formula  space group  theory  cell volume per atom [Å3/atom]  experiment
rhombohedral lead bromide chloride (PbBrCl)  R-3m  r2SCAN+rVV10  32.8  -
monoclinic MoMnP  P21/m  r²SCAN  12.7  -
C20H22O6  C2  r2SCAN+rVV10  8.3  volume 8.90 Å³/atom (293 K, diffraction)
monoclinic FrHF3  P21/c  r²SCAN  20.2  -
tetragonal K2TiCl4F  P4/mmm  r2SCAN+U+rVV10  25.6  -
C13H18BrNO  P21  r2SCAN+rVV10  9.0  -
orthorhombic Ti11Co4Ga9  Cmmm  r²SCAN  14.7  -
trigonal Mg10ZnIn6  P-31m  r²SCAN  22.8  -